| Formula | Symmetry | Method | Result | measured |
|---|---|---|---|---|
| Sr2InBSe5 | Pmc21 | DFT (r2SCAN) | V/N 27.9 Å^3/atom | - |
| triclinic Na2Fe3O6 | P-1 | r2SCAN+U+rVV10 | net magnetization 0.00 μB per atom | - |
| triclinic PbMn2O3(CO3) | P-1 | r2SCAN+rVV10 | V/N 11.3 Å^3/atom | - |
| tetragonal SrMnPF | P4/nmm | DFT (r2SCAN) | calculated Eg 1.00 eV | - |
| LiScSi2O6 clinopyroxene | C2/c | DFT (r2SCAN) | net magnetization 0.00 μB per atom | - |
| Li2BaCl4 | I-42m | r2SCAN+rVV10 | mass density 2.85 g/cm³; energy above the lowest-energy combination of other phases 167 meV/atom; cohesion energy 3.88 eV atom⁻¹ | - |
| TlSn2IrS6 | R-3 | r2SCAN+rVV10 | V/N 25.8 Å^3/atom | - |
| hexagonal SrNi5 | P6/mmm | PBEsol+Gutzwiller | m*/m_band (Gutzwiller approximation) 1.60; Gutzwiller linear specific-heat coefficient γ per f.u. 26.8 mJ/(mol K²); RMS local magnetic moment along one axis on the most magnetic site (Gutzwiller approximation) 1.39 Bohr magnetons | - |
| monoclinic ZnFeF5 | C2/c | r2SCAN+U+rVV10 | net magnetization 0.00 μB per atom | - |
| rucklidgeite (PbBi2Te4) | - | r2SCAN+rVV10 | formation energy from the elements -0.33 eV atom⁻¹ | formation enthalpy -168.5 kJ/mol (298 K) |
| Li2Co3MnO8 | R-3m | a test of r2SCAN+U's magnetic order (no splitting calculated) | mean AM spin splitting at the HSE06 level 0.000 eV | - |
| cubic Cs2GeF6 | Fm-3m | DFT (PBE) | net magnetization 0.00 μB per atom | - |
| orthorhombic TlInSe2 | Cmc21 | optB86b-vdW | calculated minimum direct band gap 1.10 eV | TlInSe2 (TlSe type, I4/mcm): smallest direct gap 1.36 eV (single crystal, forbidden direct transition, extrapolated to zero pressure, optical absorption) |
| triclinic TlAs4O6F | P1 | rev-vdW-DF2 | formation energy from the elements -1.31 eV atom⁻¹ | - |
| KNbOCl4 | C2 | r2SCAN+rVV10 | calculated minimum vertical gap of the isolated monolayer minus its band gap 0.10 eV; monolayer ionization potential 8.20 eV; vacuum level difference across the freestanding monolayer 0.00 eV; calculated band gap increase from bulk to freestanding monolayer 0.02 eV; areal magnetization of an isolated monolayer 0 μB per nm² | - |
| monoclinic Y2FeCrO6 | P21/c | r2SCAN+U | maximum on-site magnetic moment 3.94 Bohr magnetons; spontaneous magnetization 0.00 T; energy gain of the FM state over the most stable alternative spin configuration -94 meV per magnetic atom | - |
| monoclinic W4Mo4C3 | P2/m | DFT (r2SCAN) | net magnetization 0.00 μB per atom | - |
| ThI2Cl2 | C2/c | r2SCAN+rVV10 | calculated minimum direct band gap 2.81 eV | - |
| orthorhombic BaMgPt2Ag2 | Cmmm | DFT (r2SCAN) | shear modulus 31 GPa; elastic modulus 81 GPa | - |
| monoclinic NbI2Br2 | C2/m | DFT (r2SCAN) | V/N 35.1 Å^3/atom | - |
| LiMn3O4 | P-4m2 | DFT (r2SCAN) | net magnetization 0.00 μB per atom | - |
| Cr3O5 | C2/c | PBE+U | V/N 10.2 Å^3/atom | - |
| rhombohedral AgInS2 | R-3m | r2SCAN+rVV10 | V/N 19.6 Å^3/atom | volume 19.76 Å³/atom (diffraction) |
| MnCoBe4 | F-43m | DFT (r2SCAN) | maximum on-site magnetic moment 3.19 Bohr magnetons; spontaneous magnetization 0.93 T; magnitude of the spin polarisation of the Fermi-level density of states 59 %; energy gain of the FM state over the most stable alternative spin configuration 129.6 meV per magnetic atom | - |